DFT results

orthorhombic Hg5S3SeTe in Imm2 | AM05 (remark: doubtful: it includes the strain energy of another functional's geometry) | formation energy: -0.14 eV atom⁻¹
monoclinic Al3Ga2InAs6 in Cm, same cell size and shape as InGa2Al3P6 | PBEsol+D3(BJ) | theoretical smallest valence-to-conduction band gap at the same k-point: 1.286 eV
trigonal Nb2CaSr3O9 in P-3m1 | DFT (PBE) | density: 4.804 g/cm3 | average nearest-neighbour interatomic distance: 2.134 Å | a-axis lattice constant: 5.814 Å | cell parameter along the c axis: 7.472 Å | average of the 6 shortest interatomic distances from the Ca site: 2.259 Å
orthorhombic ordered VSe0.5S0.5 in Imm2 | DFT (r2SCAN) | atomic volume: 14.3 Å3/atom
rhombohedral ordered InTe0.5Se0.5 in R3m | PET-OMAD-S+D3(BJ) (machine-learned potential) | isotropic shear modulus μ (Hill approximation): 15.52 GPa | Hill Young's modulus E_H: 40.06 GPa | elastic stiffness constant C11: 60.96 GPa | elastic stiffness constant C12: 23.26 GPa | elastic stiffness constant C13: 17.22 GPa | elastic stiffness constant C33: 51.53 GPa
rhombohedral MgCa3LiB3N6 in R-3m, +1.2% isotropic strain within the (0001) plane | DFT (r2SCAN) | static relative permittivity: 16.7
monoclinic MoW2Zr in P2/m, under 5 GPa pressure | EAM (force field) | atomic volume: 16.7 Å3/atom
CrMoN2 in P63/mmc, +3.6% biaxial strain in the (0001) plane | optB88-vdW | atomic volume: 9.6 Å3/atom
tetragonal Cu4NiCo2Ir in P4/mmm | PET-OMat-S (machine-learned potential) | bulk modulus K: 180 GPa
hexagonal WSeTe in P63mc, +0.75% isotropic strain within the (0001) plane | PBE+D3(BJ) | E_strain: 1.468 meV/atom | average in-plane stress (tensile positive): 1.413 GPa
SnPbBr4 in P2/m | rev-vdW-DF2 | atomic volume: 34.6 Å3/atom
rhombohedral Fe2BiTiO6 in R3 | CHGNet 0.3.0 (machine-learned potential) | lowest q = 0 optical phonon frequency ν_opt (minus sign if imaginary): 87.06 cm⁻¹
Li3PSeS3 in Aem2 | MACE-MPA-0+D3(BJ) (machine-learned potential) | atomic volume: 19.2 Å3/atom
MoWSe3Te, 2D sheet | DFT (r2SCAN) (remark: doubtful) | electron affinity (EA): 4.02 eV
rhombohedral PbSiCS in R3m, under 2 GPa pressure | HSE06@PBE | theoretical band gap: 1.33 eV
Ge2ZnO3 in C2/m | PBEsol+D3(BJ) | electron band mass: 1.04 m₀
GaS, 2D sheet | HSE06+D3(BJ) | theoretical band gap: 3.29 eV
cubic antiperovskite MgCNi3 | DFT (LDA) | DOS within ~0.2 eV of E_F: 0.837 states/eV per atom
rhombohedral CdPbSeTe in R3m, +0.8% [0001] uniaxial strain | DFT (r2SCAN) (remark: without LO-TO splitting) | highest-frequency Γ mode without LO–TO splitting: 133 cm⁻¹
rhombohedral GeSiCSn in R3m | DFT (PBE) (remark: doubtful: it includes the strain energy of another functional's geometry) | formation energy: 0.49 eV atom⁻¹
Zn2SeTe in P3m1 | SevenNet-0 (machine-learned potential) (remark: without LO-TO splitting) | highest-frequency Γ mode without LO–TO splitting: 185 cm⁻¹
beta-InSe in P63/mmc, under 2 GPa pressure | PET-OMat-S+D3(BJ) (machine-learned potential) | elastic stiffness constant C44: 13.50 GPa
tetragonal TiBaGe in P4/nmm, -1.6% isotropic strain within the (001) plane | DFT (r2SCAN) | theoretical band gap: 0.00 eV
tetragonal Ga2LuLaO6 in P4/mmm | DFT (PBE) (remark: doubtful) | m_h* (harmonic average over directions): 1.661 m₀
CoGe in Pm-3m, on the lattice of RuGe | DFT (PBEsol) | theoretical band gap: 0.00 eV [measured: unstrained CoGe (P213): band gap 0 eV (metallic, no gap)]
tetragonal TiZrHf2S8 in P-42m, under 5 GPa pressure | RPBE | theoretical band gap: 0.69 eV
In2Ga3ScN6 in P3m1, on the lattice of In2Ga3AlN6 | RPBE | electron band mass: 0.18 m₀
orthorhombic AlGaCaTe4 in I222 | DFT (PBE) | atomic volume: 32.0 Å3/atom
monoclinic FeVP2S6 in C2 | hybrid DFT (HSE06) | theoretical band gap: 2.32 eV
CdSiSeTe2 in R3m, -1.2% biaxial strain in the (0001) plane | rVV10 | a-axis lattice constant: 3.851 Å | cell parameter along the c axis: 31.29 Å | density: 5.883 g/cm3 | average nearest-neighbour interatomic distance: 2.808 Å | minimum distance from Se to its nearest neighbors: 2.747 Å | maximum first-shell Se–neighbour separation r_max: 2.919 Å
trigonal ordered Ga0.5Al0.5As in P3m1, +1.5% isotropic strain within the (0001) plane | DFT (PBEsol) | a-axis lattice constant: 4.070 Å | cell parameter along the c axis: 19.68 Å | density: 4.350 g/cm3 | average nearest-neighbour interatomic distance: 2.475 Å | minimum distance from As to its nearest neighbors: 2.472 Å | maximum first-shell As–neighbour separation r_max: 2.488 Å
BiSrSe2F, 2D sheet, same cell size and shape as SrBiS2F | LAK | electron band mass: 0.20 m₀